Ac2O5Re (I4/m) was studied in r2SCAN shifted to the HSE06 gap, where its n(0) equals 2.22, its high-frequency dielectric constant ε_∞ equals 4.95, its real part of the complex refractive index at 589 nm equals 2.36, its optical birefringence (λ → ∞) equals 0.152, its optical birefringence at 589 nm equals 0.163 and its direct optical absorption onset E_onset at 1 μm⁻¹ equals 2.26 eV.

F5FeSr (Immm) was studied in r2SCAN+U shifted to the HSE06 gap, where its n(0) equals 1.46, its high-frequency dielectric constant ε_∞ equals 2.12, its real part of the complex refractive index at 589 nm equals 1.47, its optical birefringence (λ → ∞) equals 0.036, its optical birefringence at 589 nm equals 0.040 and its reciprocal dispersive power equals 48.

Within r2SCAN shifted to the HSE06 gap, Gd3AgO6 (P-1) is found to have a n(0) of 2.28, a high-frequency dielectric constant ε_∞ of 5.18, a real part of the complex refractive index at 589 nm of 2.46, an optical birefringence (λ → ∞) of 0.440, an optical birefringence at 589 nm of 0.632 and a direct optical absorption onset E_onset at 1 μm⁻¹ of 2.59 eV.

AgAuF3 (P2_1/c) was studied in r2SCAN shifted to the HSE06 gap, where its n(0) equals 2.25, its high-frequency dielectric constant ε_∞ equals 5.07, its real part of the complex refractive index at 589 nm equals 2.74, its optical birefringence (λ → ∞) equals 0.306, its optical birefringence at 589 nm equals 0.582 and its direct optical absorption onset E_onset at 1 μm⁻¹ equals 2.26 eV.

K2TlUBr6 (C2/m) was studied in r2SCAN+U shifted to the HSE06 gap, where its n(0) equals 1.78, its high-frequency dielectric constant ε_∞ equals 3.17, its real part of the complex refractive index at 589 nm equals 1.84, its optical birefringence (λ → ∞) equals 0.021, its optical birefringence at 589 nm equals 0.028 and its reciprocal dispersive power equals 15.

ordered Rb0.5K0.375Li0.125Br (R-3m) was studied in r2SCAN+rVV10 shifted to the HSE06 gap, where its n(0) equals 1.63, its high-frequency dielectric constant ε_∞ equals 2.65, its real part of the complex refractive index at 589 nm equals 1.65, its optical birefringence (λ → ∞) equals 0.002, its optical birefringence at 589 nm equals 0.002 and its reciprocal dispersive power equals 37.

Within r2SCAN shifted to the HSE06 gap + SOC, F6HgPTl (Cm) is found to have a n(0) of 1.89, a high-frequency dielectric constant ε_∞ of 3.59, a real part of the complex refractive index at 589 nm of 2.00, an optical birefringence (λ → ∞) of 0.290, an optical birefringence at 589 nm of 0.411 and a direct optical absorption onset E_onset at 1 μm⁻¹ of 3.36 eV.

Within r2SCAN shifted to the HSE06 gap, La2MgMnSe5 (Cmc21) is found to have a n(0) of 2.71, a high-frequency dielectric constant ε_∞ of 7.36, a real part of the complex refractive index at 589 nm of 3.01, an optical birefringence (λ → ∞) of 0.020, an optical birefringence at 589 nm of 0.014 and a direct optical absorption onset E_onset at 1 μm⁻¹ of 2.19 eV.

Within r2SCAN+rVV10 shifted to the HSE06 gap, BaSrMgS3 (Pnma) is found to have a n(0) of 2.12, a high-frequency dielectric constant ε_∞ of 4.49, a real part of the complex refractive index at 589 nm of 2.20, an optical birefringence (λ → ∞) of 0.015, an optical birefringence at 589 nm of 0.018 and a reciprocal dispersive power of 20.

Br2CuILi2 (Cmc2_1) was studied in r2SCAN+rVV10 shifted to the HSE06 gap, where its n(0) equals 1.85, its high-frequency dielectric constant ε_∞ equals 3.41, its real part of the complex refractive index at 589 nm equals 1.89, its optical birefringence (λ → ∞) equals 0.037, its optical birefringence at 589 nm equals 0.043 and its reciprocal dispersive power equals 29.

Within r2SCAN+rVV10 shifted to the HSE06 gap, AcIF2 (P-3m1) is found to have a n(0) of 1.89, a high-frequency dielectric constant ε_∞ of 3.57, a real part of the complex refractive index at 589 nm of 1.93, an optical birefringence (λ → ∞) of 0.018, an optical birefringence at 589 nm of 0.017 and a reciprocal dispersive power of 32.

Within r2SCAN+rVV10 shifted to the HSE06 gap, Br5RbTi (Imm2) is found to have a n(0) of 1.83, a high-frequency dielectric constant ε_∞ of 3.35, a real part of the complex refractive index at 589 nm of 1.94, an optical birefringence (λ → ∞) of 0.102, an optical birefringence at 589 nm of 0.137 and a reciprocal dispersive power of 8.6.

Within r2SCAN shifted to the HSE06 gap, LuTaO4 (P21/c) is found to have a n(0) of 2.09, a high-frequency dielectric constant ε_∞ of 4.36, a real part of the complex refractive index at 589 nm of 2.13, an optical birefringence (λ → ∞) of 0.064, an optical birefringence at 589 nm of 0.070 and a reciprocal dispersive power of 37. Experiment gives LuTaO4 (M'-type fergusonite, P2/a, P2/c) an electronic permittivity of 4.18 (ceramic, 300 K, infrared reflectivity fit).

MgMn2Na2O6 (R-3) was studied in r2SCAN+U shifted to the HSE06 gap, where its n(0) equals 2.07, its high-frequency dielectric constant ε_∞ equals 4.28, its real part of the complex refractive index at 589 nm equals 2.16, its optical birefringence (λ → ∞) equals 0.214, its optical birefringence at 589 nm equals 0.253 and its reciprocal dispersive power equals 16.

Within r2SCAN+rVV10 shifted to the HSE06 gap, AtBr3Fr4 (Cmmm) is found to have a n(0) of 1.70, a high-frequency dielectric constant ε_∞ of 2.88, a real part of the complex refractive index at 589 nm of 1.73, an optical birefringence (λ → ∞) of 0.002, an optical birefringence at 589 nm of 0.003 and a reciprocal dispersive power of 29.

Within r2SCAN+rVV10 shifted to the HSE06 gap, C14H12N2O3S (P-1) is found to have a n(0) of 1.82, a high-frequency dielectric constant ε_∞ of 3.32, a real part of the complex refractive index at 589 nm of 1.88, an optical birefringence (λ → ∞) of 0.194, an optical birefringence at 589 nm of 0.215 and a reciprocal dispersive power of 18.

Within r2SCAN+U shifted to the HSE06 gap, F5Fe6O7 (C2) is found to have a n(0) of 2.26, a high-frequency dielectric constant ε_∞ of 5.09, a real part of the complex refractive index at 589 nm of 2.94, an optical birefringence (λ → ∞) of 0.475, an optical birefringence at 589 nm of 1.432 and a direct optical absorption onset E_onset at 1 μm⁻¹ of 2.16 eV.

olivine-type sodium lutetium germanate was studied in r2SCAN shifted to the HSE06 gap, where its n(0) equals 1.74, its high-frequency dielectric constant ε_∞ equals 3.02, its real part of the complex refractive index at 589 nm equals 1.76, its optical birefringence (λ → ∞) equals 0.026, its optical birefringence at 589 nm equals 0.027 and its reciprocal dispersive power equals 53.

Within r2SCAN shifted to the HSE06 gap, K2AgPbF8 (P-1) is found to have a n(0) of 1.52, a high-frequency dielectric constant ε_∞ of 2.31, a real part of the complex refractive index at 589 nm of 1.54, an optical birefringence (λ → ∞) of 0.131, an optical birefringence at 589 nm of 0.150 and a reciprocal dispersive power of 29.

Within r2SCAN shifted to the HSE06 gap, FO2Ru (Pnna) is found to have a n(0) of 2.60, a high-frequency dielectric constant ε_∞ of 6.74, a real part of the complex refractive index at 589 nm of 3.18, an optical birefringence (λ → ∞) of 1.178, an optical birefringence at 589 nm of 2.039 and a direct optical absorption onset E_onset at 1 μm⁻¹ of 2.48 eV.

Ca4N2S (Cmcm) was studied in r2SCAN shifted to the HSE06 gap, where its n(0) equals 2.33, its high-frequency dielectric constant ε_∞ equals 5.41, its real part of the complex refractive index at 589 nm equals 2.61, its optical birefringence (λ → ∞) equals 0.070, its optical birefringence at 589 nm equals 0.177 and its direct optical absorption onset E_onset at 1 μm⁻¹ equals 2.12 eV.

CaFe4O16P4 (P1) was studied in r2SCAN+U shifted to the HSE06 gap, where its n(0) equals 1.65, its high-frequency dielectric constant ε_∞ equals 2.71, its real part of the complex refractive index at 589 nm equals 1.67, its optical birefringence (λ → ∞) equals 0.023, its optical birefringence at 589 nm equals 0.042 and its direct optical absorption onset E_onset at 1 μm⁻¹ equals 2.06 eV.

Within r2SCAN+rVV10 shifted to the HSE06 gap, Rb2LiCmCl6 (Fm-3m) is found to have a n(0) of 1.68, a high-frequency dielectric constant ε_∞ of 2.81, a real part of the complex refractive index at 589 nm of 1.70, a reciprocal dispersive power of 49, a direct optical absorption onset E_onset at 1 μm⁻¹ of 6.33 eV and a theoretical onset–gap separation (E_onset − E_gap) of 0.18 eV.

Ca2SiO4 (C2/c) was studied in r2SCAN shifted to the HSE06 gap, where its n(0) equals 1.70, its high-frequency dielectric constant ε_∞ equals 2.90, its real part of the complex refractive index at 589 nm equals 1.72, its optical birefringence (λ → ∞) equals 0.018, its optical birefringence at 589 nm equals 0.019 and its reciprocal dispersive power equals 57. In the lab, Ca2SiO4 (larnite, P21/c) shows a size of the birefringence of 0.023 (at 589 nm). In the lab, Ca2SiO4 (β (larnite), P21/c) shows a refractive index of 1.715 (at 589 nm).

ordered SnSe0.5S0.5 (Pmn2_1) was studied in r2SCAN+rVV10 shifted to the HSE06 gap, where its n(0) equals 3.67, its high-frequency dielectric constant ε_∞ equals 13.5, its real part of the complex refractive index at 589 nm equals 5.02, its optical birefringence (λ → ∞) equals 0.195, its optical birefringence at 589 nm equals 1.121 and its direct optical absorption onset E_onset at 1 μm⁻¹ equals 1.49 eV.

Within r2SCAN shifted to the HSE06 gap, CsH3 (Cmcm) is found to have a n(0) of 1.63, a high-frequency dielectric constant ε_∞ of 2.66, a real part of the complex refractive index at 589 nm of 1.68, an optical birefringence (λ → ∞) of 0.106, an optical birefringence at 589 nm of 0.129 and a reciprocal dispersive power of 16.

Within r2SCAN+rVV10 shifted to the HSE06 gap, Ag5Cl12Pt (P-1) is found to have a n(0) of 2.54, a high-frequency dielectric constant ε_∞ of 6.43, a real part of the complex refractive index at 589 nm of 2.19, an optical birefringence (λ → ∞) of 0.621, an optical birefringence at 589 nm of 0.661 and a direct optical absorption onset E_onset at 1 μm⁻¹ of 1.20 eV.

Within r2SCAN+rVV10 shifted to the HSE06 gap, C26H34I2N6Ni (P-1) is found to have a n(0) of 1.76, a high-frequency dielectric constant ε_∞ of 3.10, a real part of the complex refractive index at 589 nm of 1.80, an optical birefringence (λ → ∞) of 0.184, an optical birefringence at 589 nm of 0.205 and a reciprocal dispersive power of 25.

Within r2SCAN shifted to the HSE06 gap, LaO12Sc4Y3 (Pm) is found to have a n(0) of 2.00, a high-frequency dielectric constant ε_∞ of 4.01, a real part of the complex refractive index at 589 nm of 2.04, an optical birefringence (λ → ∞) of 0.046, an optical birefringence at 589 nm of 0.049 and a reciprocal dispersive power of 44.

Within r2SCAN+rVV10 shifted to the HSE06 gap, Cd2PCl (I-42d) is found to have a n(0) of 2.36, a high-frequency dielectric constant ε_∞ of 5.59, a real part of the complex refractive index at 589 nm of 2.71, an optical birefringence (λ → ∞) of 0.108, an optical birefringence at 589 nm of 0.100 and a direct optical absorption onset E_onset at 1 μm⁻¹ of 2.07 eV.

CsPbYBr6 (P312) was studied in r2SCAN+rVV10 shifted to the HSE06 gap, where its n(0) equals 1.83, its high-frequency dielectric constant ε_∞ equals 3.34, its real part of the complex refractive index at 589 nm equals 1.88, its optical birefringence (λ → ∞) equals 0.035, its optical birefringence at 589 nm equals 0.044 and its reciprocal dispersive power equals 21.

Cs3KAu4 (Pmmm) was studied in r2SCAN shifted to the HSE06 gap, where its n(0) equals 2.53, its high-frequency dielectric constant ε_∞ equals 6.40, its real part of the complex refractive index at 589 nm equals 3.07, its optical birefringence (λ → ∞) equals 0.021, its optical birefringence at 589 nm equals 0.010 and its direct optical absorption onset E_onset at 1 μm⁻¹ equals 1.63 eV.